Simulation summary

formula & space group & system & method & remark & result & measured \\
\hline
Mg$_5$ZnSSe$_5$ & No. 6 & - & PET-OMat-S (machine-learned potential) & - & lowest zone-centre optic mode frequency (negative when imaginary) 45.88 1/cm & - \\
ZnSiN$_2$ & No. 156 & +1.6% uniaxial strain along [1-100], other dimensions held & PET-OMAD-S (machine-learned potential) & - & lowest zone-centre optic mode frequency (negative when imaginary) 161.5 1/cm & - \\
TaWSe2Te2 & P-6m2 & - & rev-vdW-DF2 & - & mean density of states in a window of roughly ±0.2 eV centred on E$_F$ 0.556 states/eV per atom & - \\
PdIr$_3$GeSi & No. 51 & at 3 GPa & PBE & - & V/N 14.4 A^3/atom & - \\
rutile GeO$_2$ & No. 136 & started as rutile & PBE & - & V/N 9.8 A^3/atom & volume = 9.20 Å³/atom (diffraction) \\
Pb$_2$ZrTaO$_6$ & No. 123 & - & PBEsol & - & formation energy from the elements -2.33 eV atom⁻¹ & - \\
Fe3SeTe2 & P4mm & +1.5% uniaxial strain along [100] & PBE+D3(BJ) & - & V/N 19.4 A^3/atom & - \\
Al4PAs3 & P3m1 & - & LDA & - & lowest zone-centre optic mode frequency (negative when imaginary) 59.99 1/cm & - \\
monoclinic Li$_2$ZrO$_3$ & - & +0.5% biaxial strain in the (001) plane & RPBE & doubtful & hole effective mass (harmonic mean over directions) 1.512 m₀ & - \\
Li$_2$TaNbO$_6$ & No. 146 & - & HSE06@PBE & - & calculated bandgap energy 5.98 eV & - \\
MgHgTe$_2$ & No. 160 & - & GW (G0W0 from PBEsol) & - & calculated min. direct gap 0.750 eV & - \\
PtAl$_2$ & No. 225 & on the lattice of PtIn2 & PBE & - & mean density of states in a window of roughly ±0.2 eV centred on E$_F$ 0.475 states/eV per atom; mean Fermi speed 8.989 10⁵ m/s; isotropic shear modulus μ (Hill approximation) 26.16 GPa; modulus of elasticity (Hill average) 58.59 GPa; elastic stiffness constant C$_{11}$ 55.16 GPa; elastic stiffness constant C$_{12}$ 10.95 GPa & - \\